According to HSE06, orthorhombic lithium chromium oxide (Cmcm) has a net spin moment of 0.00 μ_B/atom.
At the HSE06 level, cubic Co3PtN (Pm-3m) shows a net spin moment of 1.23 μ_B/atom.
In the lab, unstrained HoCo3B2 (P6/mmm) shows a saturation moment per atom of 1.627 μB (magnetization at 4.2 K up to 7 T). At the PBEsol level, hexagonal HoCo3B2 (P6/mmm) (+3% uniaxial strain along [11-20], other dimensions held) shows a net spin moment of 0.69 μ_B/atom.
At the r²SCAN+SOC level, NiS2 (Pa-3) (on the lattice of AgS2) shows a net spin moment of 0.66 μ_B/atom.